Simulation summary

Within DFT (PBEsol), TaP [I41md] is found to have a mean atomic volume of 15.5 Å3/atom.
Within DFT (PBE), Ga3P2As [Imm2, no. 44] is found to have a mean atomic volume of 21.7 Å3/atom.
RhCo [P-6m2] was studied in PET-OMat-S (machine-learned potential), where its mean atomic volume equals 12.7 Å3/atom.
metallic rhodium was studied in DFT (PBEsol), where its mean atomic volume equals 13.5 Å3/atom. In experiments on it, the volume is 13.75 Å³/atom (diffraction).
Al3Tl3Se5Te [Cm, no. 8] was studied in SevenNet-0+D3(BJ) (machine-learned potential), where its mean atomic volume equals 28.4 Å3/atom.
phenacite-type trigermanium tetranitride was studied in revPBE+D3(BJ), where its mean atomic volume equals 12.5 Å3/atom.
Within PBE+D3(BJ), SnTiS4 [P2/m, no. 10] is found to have a mean atomic volume of 20.4 Å3/atom.
cobalt sulfoantimonide [P213, no. 198] was studied in DFT (PBEsol), where its mean atomic volume equals 15.9 Å3/atom. When CoSbS (Pmn21) is measured, the volume is 17.15 Å³/atom (diffraction).
NbTa2Ge6 [C222, no. 21] was studied in DFT (PBE), where its mean atomic volume equals 16.4 Å3/atom.
hafnium(IV) silicate [F-43m, no. 216] was studied in MACE-MPA-0+D3(BJ) (machine-learned potential), where its mean atomic volume equals 23.3 Å3/atom. Measurements on HfSiO4 (I41/amd) find a volume of 10.73 Å³/atom (diffraction).
Within PBE+D3(BJ), ordered W0.5Mo0.5S2 [Cm, no. 8] is found to have a mean atomic volume of 17.3 Å3/atom.
low quartz (silicon(IV) oxide) was studied in DFT (PBE), where its mean atomic volume equals 13.4 Å3/atom. Experimentally, it has a volume of 12.58 Å³/atom (diffraction).
SnHfS4 [Imma, no. 74] was studied in PET-OMat-S+D3(BJ) (machine-learned potential), where its mean atomic volume equals 22.7 Å3/atom.
CoTiSi [Pnma, no. 62] was studied in DFT (PBE), where its mean atomic volume equals 13.1 Å3/atom.
ordered PtCd0.5Zn0.5 [P4/mmm, no. 123] was studied in DFT (r2SCAN), where its mean atomic volume equals 15.6 Å3/atom. Measurements on it find a volume of 15.22 Å³/atom (diffraction).
PbZrSi3Ge5 [Imm2, no. 44] was studied in DFT (r2SCAN), where its mean atomic volume equals 24.7 Å3/atom.
Within DFT (PBE), BiAlV [P3112, no. 151] is found to have a mean atomic volume of 18.8 Å3/atom.
SnPbCr2O8 [Immm] was studied in DFT (PBEsol), where its mean atomic volume equals 11.2 Å3/atom.
Within PET-MAD-S 1.6+D3(BJ) (machine-learned potential), CuAu-ordered In0.5Ga0.5P [P-4m2, no. 115] is found to have a mean atomic volume of 22.5 Å3/atom.
Within DFT (r2SCAN), Sr4AlGa3Ge4 [P-6m2] is found to have a mean atomic volume of 25.0 Å3/atom.
molybdenum(IV) telluride [P21/m, no. 11] was studied in r²SCAN+D3(BJ), where its mean atomic volume equals 25.6 Å3/atom. Experiment gives MoTe2 (P63/mmc) a volume of 24.96 Å³/atom (diffraction).
Within DFT-LDA, Sn2Ge2Te3Se [Pm] is found to have a mean atomic volume of 27.4 Å3/atom.
Within DFT (PBE), carborundum [P3m1, no. 156] is found to have a mean atomic volume of 10.9 Å3/atom. Experiment gives SiC (R3m) a volume of 10.33 Å³/atom (diffraction).
WTaS4 [P1, no. 1] was studied in PBE+D3(BJ), where its mean atomic volume equals 17.9 Å3/atom.